When V3In2O8 in P4bm is calculated with r2SCAN meta-GGA, the net magnetization is 0.08 μ_B/atom.
We ran GGA-PBEsol on AgIn4 in P-6m2 and found that its ρ is 8.007 g/cm³, its average nearest-neighbor distance is 3.092 angstrom, its lattice parameter a is 3.282 angstrom, its c is 25.21 angstrom and its mean distance between the indium site and the 12 closest atoms is 3.251 angstrom.
We ran HSEsol on Sr2SnZrO6 in P4/mmm and found that its theoretical bandgap energy is 5.36 eV.
When Sr2Br3I in P-6m2 (+2.25% biaxial strain in the (10-10) plane) is calculated with PET-OMAD-S+D3(BJ) (machine-learned potential), the volume is 46.7 Å³ per atom.
When galena (PbS) in Fm-3m (+4.5% uniaxial strain along [110]) is calculated with PW91, the total energy per atom referenced to zero strain is 10.17 meV per atom and the uniaxial stress (tension positive) is 2.734 GPa.
We ran GGA-PBEsol on LiAlSn2O6 in R3 and found that its E_f is -2.11 eV/atom.
We ran r2SCAN meta-GGA on GaInO3 in R3c (+3% biaxial (0001) strain at constant perpendicular cell length) and found that its theoretical smallest valence-to-conduction band gap at the same k-point is 1.607 eV. Measurements on unstrained GaInO3 (β-Ga2O3 type, C2/m) find a band gap of 3.3 eV (approximate).
We ran PBE+D3(BJ) on Cs2Zn3N2Se in P6/mmm and found that its hole effective mass (harmonic mean over directions) is 0.550 m_0.
We ran optB88-vdW on La2Cl3I3 in Amm2 and found that its bulk modulus B_0 is 27 GPa.
When Ir2Cl3Br3 in Pm is calculated with PBE+D3(BJ), the theoretical bandgap energy is 1.19 eV.
When Cu2FeSnS4 in Fmm2 ((100)-plane biaxial strain: +1.5%) is calculated with PET-OMat-S (machine-learned potential), the volume is 20.3 Å³ per atom. In experiments on unstrained Cu2FeSnS4 (P-42m), the volume is 19.84 Å³/atom (diffraction).
We ran PBE0 on gaspéite (NiCO3) (remark: not the ground state) and found that its highest spin magnetic moment among all atomic sites is 1.752 Bohr magnetons. When it is measured, the ordered moment is 1.9 μB (for Ni, at 4.5 K, by neutron diffraction, on a powder).
When LuAgV4O12 in P-1 ((001)-plane biaxial strain: +1%) is calculated with PBEsol+U (remark: doubtful), the hole effective mass (harmonic mean over directions) is 8.751 m_0.
We ran GGA-PBEsol on Hf2Ti5IrSi8 in Pm and found that its lowest zone-centre optic mode frequency (negative when imaginary) is 66.61 1/cm.
We ran GGA-PBE on MoP in I41md and found that its lowest zone-centre optic mode frequency (negative when imaginary) is 148.1 1/cm.
When MgLa2O4 in I4/mmm is calculated with GGA-PBE, the hole effective mass (harmonic mean over directions) is 1.864 m_0.
When HfZrTiN3 in P3m1 is calculated with PET-OMAD-S (machine-learned potential), the volume is 10.8 Å³ per atom.
When Li3SbS4 in I-43m is calculated with GGA-PBEsol, the theoretical bandgap energy is 1.67 eV.
We ran GGA-PBEsol on Mo2Ir2NiSi4 in P3m1 and found that its E_f is -0.23 eV/atom.
When TaNbC2 in R-3m is calculated with DFT-LDA, the electronic DOS in a window of about ±0.2 eV centered on the Fermi energy is 0.336 states/eV per atom and the Fermi velocity averaged over the Fermi surface is 7.524 10⁵ m/s.
We ran GGA-PBE on RhCo6Ni5 in P3m1 and found that its volume is 11.3 Å³ per atom.
When InAlAs2 in Pmn21 is calculated with SCAN, the electron effective mass is 0.08 m_0.
We ran HSE06@PBE on GaAl2As2P in Cm (+3.6% uniaxial strain along [100], other dimensions held) and found that its theoretical smallest valence-to-conduction band gap at the same k-point is 1.949 eV.
When wilkmanite (Ni3Se4) in C2/m ((010)-plane biaxial strain: +4.5%) is calculated with LAK, the electronic DOS in a window of about ±0.2 eV centered on the Fermi energy is 0.637 states/eV per atom.